DFT results

LuSc2In2N5 (Imm2)
functional: r2SCAN
lowest optical phonon frequency at Γ (imaginary shown as negative): 94.59 cm⁻¹
Tr(κL)/3 at room temperature: 9.983 W/(m K)
mean phonon thermal conductivity κph at room temperature, excluding phonon-isotope scattering: 9.987 W/(m K)

monoclinic ordered CaGe2As0.5P1.5 (No. 6), +2.25% shear deformation between [010] and [001]
functional: r2SCAN+rVV10
density of states within about 0.2 eV of the Fermi energy: 0.060 states/eV per atom
strain energy: 2.263 meV per atom
shear stress τ: 1.542 GPa

monoclinic Ba2Sr2AsSe2I (No. 10)
functional: HSE06
calculated bandgap energy: 1.15 eV

Au3Ag4 (Immm), +2.4% uniaxial strain along [010]
functional: r2SCAN
maximum distance from Ag to its first-shell neighbors: 2.941 Å
mean transverse strain ε_trans: -0.947 %

NbAl7 (P2/m)
functional: PBEsol
remark: doubtful
electron-phonon coupling constant λ: 0.534

orthorhombic InGa6As5Sb2 (No. 44)
functional: TASK
calculated bandgap energy: 0.57 eV

cubic Be5Zn (No. 216)
functional: PBEsol
density of states within about 0.2 eV of the Fermi energy: 0.114 states/eV per atom
Voigt–Reuss–Hill shear modulus: 107.2 GPa
modulus of elasticity (Hill average): 247.8 GPa
elastic tensor component C11: 255.2 GPa
elastic tensor component C12: 52.54 GPa
elastic tensor component C44: 111.2 GPa

TaPt2Se4STe (Cm)
functional: HSE06+D3(BJ)
E_form: -0.51 eV per atom

orthorhombic HgZn2S3 (No. 44)
functional: HSE06
calculated lowest direct band-gap energy E_dir: 2.055 eV

trigonal Ta2V2CN (No. 156)
functional: PET-OMAD-S (machine-learned potential)
K0: 234 GPa

monoclinic InGaAlN3 (No. 8)
functional: DD-RSH-CAM
calculated lowest direct band-gap energy E_dir: 2.730 eV

orthorhombic Co2Sn3Pb (No. 42), P = 6 GPa
functional: PBEsol
volume per atom: 17.5 Å^3/atom

SrCu2Ga3 (P6/mmm), on the lattice of SrPd2Ga3
functional: WC
calculated bandgap energy: 0.00 eV

rhombohedral ordered Mg0.5Cd0.5O (No. 160)
functional: PBEsol
Voigt–Reuss–Hill shear modulus: 27.95 GPa
modulus of elasticity (Hill average): 77.14 GPa
elastic tensor component C11: 147.6 GPa
elastic tensor component C12: 77.96 GPa
elastic tensor component C13: 79.76 GPa

trigonal TiMnTe4 (No. 164), P = 0.5 GPa
functional: r2SCAN+rVV10
volumetric strain: -1.685 %

orthorhombic Fe2Pd4CuPt (No. 65), P = 16 GPa
functional: MACE-MPA-0 (machine-learned potential)
lowest optical phonon frequency at Γ (imaginary shown as negative): 56.98 cm⁻¹

monoclinic TaMo5 (No. 10)
functional: MACE-MPA-0 (machine-learned potential)
volume per atom: 16.1 Å^3/atom

orthorhombic scandium sesquisulfide (No. 71)
functional: revPBE0
calculated lowest direct band-gap energy E_dir: 3.468 eV
expt.: Sc2S3 (Fddd): band gap 2.8 eV

trigonal CaMgVI6 (No. 149)
functional: r2SCAN+D3(BJ)
E_form: -1.54 eV per atom

orthorhombic TaV2Si6 (No. 21)
functional: r2SCAN+SOC
density of states within about 0.2 eV of the Fermi energy: 0.448 states/eV per atom

trigonal HfSSe (No. 156), -1.5% isotropic strain within the (0001) plane
functional: GW (G0W0 from r2SCAN)
calculated bandgap energy: 1.42 eV

monoclinic Sn3Si2C (No. 8)
functional: r2SCAN
mass density: 5.187 g/cm3
mean nearest-neighbour distance: 2.193 Å
average distance between Sn and its 2 nearest neighbours: 2.505 Å

tetragonal BeLi2Cl4 (No. 121), keeping the BeLi2Br4 lattice
functional: r2SCAN
calculated lowest direct band-gap energy E_dir: 6.410 eV

orthorhombic strontium bromoiodide (No. 62)
functional: PET-OMat-S (machine-learned potential)
E_form: -2.05 eV per atom

rhombohedral Tl4PI (No. 166), keeping the Cs4PI lattice
functional: PET-OMat-S (machine-learned potential)
remark: without LO-TO splitting
highest Γ-point phonon frequency: 186 cm⁻¹

orthorhombic ordered In0.25Ga0.75Sb0.5As0.5 (No. 25)
functional: r2SCAN+SOC
remark: doubtful: it includes the strain energy of another functional's geometry
enthalpy of mixing ΔH_mix from the Pmm2 end members InGa3As4 and InGa3Sb4: 30.19 meV per atom

trigonal In3AlN3P (No. 156)
functional: PBEsol
remark: doubtful
basal-plane ρe-ph at room temperature: 63.57 μΩ-cm
phonon-induced electrical resistivity in the c direction at room temperature: 95.78 μΩ-cm
electron-phonon coupling constant λ: 0.343
electron mean free path at room temperature: 11.54 nm

BeO (P42/mnm), -2% uniaxial strain along [110]
functional: MS0
volume per atom: 7.0 Å^3/atom
expt.: unstrained BeO (P42/mnm): volume 6.97 Å³/atom (diffraction)

trigonal Zn3S2Te (No. 156)
functional: PBEsol0
calculated lowest direct band-gap energy E_dir: 1.835 eV

fcc platinum, +1% isotropic strain within the (110) plane
functional: EAM (force field)
volume per atom: 15.2 Å^3/atom
expt.: unstrained Pt (Fm-3m): volume 15.08 Å³/atom (diffraction)

rhombohedral RaSrBr4 (No. 166)
functional: PBEsol
lowest optical phonon frequency at Γ (imaginary shown as negative): 42.51 cm⁻¹
average high-frequency dielectric constant: 3.388
direction-averaged n(0): 1.841
optical anisotropy Δn (ne − no): 0.000

tetragonal B2NAs (No. 115), P = 5 GPa
functional: PET-MAD-S 1.6 (machine-learned potential)
volume per atom: 9.4 Å^3/atom